DFT results

PBEsol predicts that a neutral Se interstitial (Se_i) in tetragonal CdCu2SiSe4 (space group I-4) (32-site supercell, all Δμ = 0 relative to the elemental phases) has an E_f of 1.88 eV.
PBE gives a 2D sheet of hexagonal tungsten disulfide (space group P63/mmc) (4-layer) a hole conductivity effective mass (directional harmonic mean) of 0.613 m₀.
PBEsol predicts that a (311) film of Rh (about 11 Å thick, with Ru for the outermost Rh) has an average nearest-neighbour interatomic distance of 2.588 angstrom, a thickness between the outermost atoms of 9.884 angstrom and a distance from a substituted site to the nearest host atom in the film of 2.542 angstrom.
PBE gives rhombohedral silver bifluoride(11-20) (space group R-3m) (9.3 Å thin film) (remark: doubtful: it includes the strain energy of another functional's geometry) a surface energy σ of 0.15 J/m².
PBE gives vanadium on the Mn site in orthorhombic MnCoLiO4 (space group Imma) (1 of 4 replaced) a substitution energy E_sub of -1.29 eV.
PW91 predicts that WC-type molybdenum phosphide(11-20) (8.0 Å thin film) has a calculated E_g of 0.00 eV. In experiments on bulk MoP (P-6m2), the band gap is 0 eV (a metal, no gap).
PBE predicts that the (110) surface of NaC (space group I41/acd) (9.6 Å film) has an EA of 1.53 eV.
r2SCAN predicts that Se on the Br site (Se_Br) in trigonal VMg2Br6 (space group P-31m) (5.56% Se doping) has a cell length a of 6.616 angstrom, a c of 5.980 angstrom, an average distance from the impurity site to the 3 nearest atoms of 2.556 angstrom and a ΔV_atom/V_atom of -0.666 %.
LDA gives orthorhombic IrTiO4(010) (space group Cmmm) (13.0 Å thin film) (remark: doubtful: it includes the strain energy of another functional's geometry) a surface energy σ of 1.27 J/m².
PBEsol gives orthorhombic ordered W0.6Mo0.4(010) (space group Fmmm) (8.9 Å thin film) an average nearest-neighbour interatomic distance of 2.659 angstrom, a distance between the top and bottom atomic planes of the slab of 6.556 angstrom and a minimum interatomic distance of 2.646 angstrom.
PBEsol predicts that a neutral Zr-on-Pb antisite defect (Zr_Pb) in a sheet of ZrPbS2F2 (24-site supercell, all Δμ = 0 relative to the elemental phases) has an E_f of -0.50 eV.
PBE+U gives rhombohedral VTaLi2O6 (space group R3) an average volume per atom of 10.3 Å³ per atom.